Simulation summary

| Formula | Symmetry | Case | Theory | Remark | Result | experiment |
|---|---|---|---|---|---|---|
| CoCu3 | No. 65 | +1% uniaxial strain parallel to [100] | MEAM (force field) | - | total energy per atom referenced to zero strain 0.561 meV/atom; axial stress under uniaxial loading (tensile positive) 1.498 GPa | - |
| TiMo | Cmmm | - | SevenNet-0 (machine-learned potential) | - | Voigt–Reuss–Hill shear modulus 35.51 GPa; E_Hill 99.82 GPa; VRH Poisson's ratio 0.405; v_L (polycrystal) 5.478 km s⁻¹; polycrystalline transverse sound velocity 2.185 km s⁻¹; elastic-constant Debye temperature T_D 292.1 K | - |
| Tl2TeCl6 | No. 225 | - | DFT (PBE) | - | hole effective mass m_h* harmonically averaged over directions 6.405 m0 | - |
| LaScO3 | No. 167 | - | DFT-LDA | - | conduction-band effective mass 1.06 m0 | - |
| MgPb5Se3Te3 | No. 156 | - | r2SCAN+SOC | - | conduction-band effective mass 0.48 m0 | - |
| 2H-TaS2 | - | at a pressure of 1.5 GPa | PBE+D3(BJ) | without LO-TO splitting | top zone-centre optical mode 405 cm^-1 | TaS2 (2H, P63/mmc) at ambient pressure: highest zone-centre phonon = 400 cm⁻¹ (Raman spectroscopy) |
| Co2HfWO8 | No. 38 | - | DFT (PBE) | not the ground state; doubtful: the gap is so narrow that the bands may be inverted | conduction-band effective mass 1.67 m0 | - |
| 2H-Si | - | under biaxial strain of +4.5% in the (0001) plane | optB86b-vdW | - | total energy per atom referenced to zero strain 52.48 meV/atom; average in-plane stress (σ_xx + σ_yy)/2 (tensile > 0) 8.514 GPa | - |